CdIn2S4 (Fd-3m), on the r2SCAN structure by r²SCANh → calculated min. direct gap 2.46 eV; vs expt.: smallest direct gap = 2.5 eV (300 K, reflectivity)
Hg3AsS4Cl (P63mc) by r²SCAN+rVV10, corrected for spin-orbit coupling → E_form -0.34 eV/atom
Mn3Al2Si3O12 (Ia-3d) by revPBE+D3 (remark: D3 may have made this false) → average volume per atom 9.8 Å³/atom; vs expt.: volume = 9.83 Å³/atom (293 K, diffraction)
BeSO4 (I-4) by vdW-DF3-opt2 → average volume per atom 11.5 Å³/atom; vs expt.: volume = 11.59 Å³/atom (diffraction)
L12 TiRh3 by RPBE → sound velocity, longitudinal 6.09 km s⁻¹, speed of sound (shear) 3.46 km s⁻¹, Debye temperature 466 K; vs expt.: Debye temperature = 526 K (calorimetric)
SrCrO4 (P21/c) by r²SCAN+D4 → a 6.711 Å, cell parameter along the b axis 7.363 Å, lattice parameter c 8.568 Å, lattice parameter β 126.69 °; vs expt.: a = 7.065, b = 7.376, c = 6.741 Å (monazite-type, P21/n setting, powder XRD, on the paper's own axes)
perovskite TbScO3 by RPBE → average volume per atom 12.9 Å³/atom; vs expt.: volume = 12.39 Å³/atom (diffraction)
P-phase NaNbO3 (Pbcm) by HSE → E_form -2.59 eV/atom; vs expt.: formation enthalpy = -1315.9 kJ/mol (298 K)
monoclinic TlGaSe2 (C2/c), on the r2SCAN+rVV10 structure by G₀W₀@r²SCAN, plus r²SCAN's shift by spin-orbit coupling → calculated min. direct gap 2.16 eV
InPS4 (I-4) by GGA-PBE → E_form -0.37 eV/atom
ZnAl2O4 spinel (Fd-3m) by HSE (remark: the highest of several) → ωLO(Γ) 837 1/cm
Pb7Bi4Se13 (C2/m) by optB88-vdW → E_form -0.50 eV/atom
Li2BeF4 (R-3) by HSE06+D3 → a 13.169 Å, lattice parameter c 8.827 Å; vs expt.: a = 13.281, c = 8.888 Å (X-ray diffraction)
scheelite HfGeO4 by r²SCAN+rVV10 → E_form -2.90 eV/atom
orthorhombic LaGaO3 (Pnma) by optB88-vdW → average volume per atom 12.1 Å³/atom; vs expt.: volume = 11.78 Å³/atom (diffraction)
Au by r²SCANh → Debye temperature 132 K; vs expt.: Debye temperature = 170 K (fcc)
green phase BaTm2CuO5 by B3LYP (remark: in its own antiferromagnetic order; 4f moments left out) → total magnetic moment per atom 0.00 μB/atom
CuSe3Br (Pmna) by r²SCAN+rVV10 → a 14.340 Å, cell parameter along the b axis 4.555 Å, lattice parameter c 7.615 Å; vs expt.: a = 14.363, b = 4.488, c = 7.696 Å (diffraction, on the paper's own axes)
A15 Cr3Ir by PBE+D3 (remark: in its own antiferromagnetic order) → total magnetic moment per atom 0.00 μB/atom
tetragonal TlS (I4/mcm) by RPBE → E_form -0.19 eV/atom; vs expt.: formation enthalpy = -52.72 kJ/mol (298 K)
delafossite AgInO2 by HSE → a 3.295 Å, lattice parameter c 18.890 Å; vs expt.: a = 3.276, c = 18.875 Å (3-layer polytype, powder X-ray diffraction)
Ti2Ga (P63/mmc) by r²SCAN0 → total magnetic moment per atom 0.28 μB/atom
NbPt3 (P21/m) by revPBE → a 4.946 Å, cell parameter along the b axis 5.625 Å, lattice parameter c 9.430 Å, lattice parameter β 100.67 °; vs expt.: b = 5.537 Å (on the paper's own axes)
Mo2S3 (P21/m) by r²SCANh → E_form -0.82 eV/atom; vs expt.: formation enthalpy = -407.1 kJ/mol, or -0.8439 eV/atom
LiZnP (F-43m) by GGA-PBEsol → average volume per atom 15.2 Å³/atom; vs expt.: volume = 16.08 Å³/atom (diffraction)
UB4 (P4/mbm) by optB88-vdW → local spin moment on U 0.00 Bohr magnetons
CeIn3 (Pm-3m) by BLYP → E_form -0.37 eV/atom; vs expt.: formation enthalpy = -47.88 kcal/mol (AuCu3 type, 298 K, DTA)
pyrochlore Y2Ti2O7 by BEEF-vdW (remark: without LO-TO splitting) → highest-frequency Γ mode without LO–TO splitting 746 1/cm
TlBiTe2 (R-3m) by r²SCAN+rVV10 → binding energy per atom relative to free atoms 2.82 eV/atom
half-Heusler TiNiSn (F-43m) by OFR2 → a 5.880 Å; vs expt.: a = 5.93 Å (half-Heusler, powder)
Rh2O3 (R-3c) by vdW-DF3-opt2 → E_form -0.85 eV/atom; vs expt.: Rh2O3 (phase not stated): formation enthalpy = -383 kJ/mol (298 K)
CaC2 (I4/mmm) by vdW-DF2 → a 3.940 Å, lattice parameter c 6.430 Å; vs expt.: a = 3.87, c = 6.37 Å (C11 tetragonal)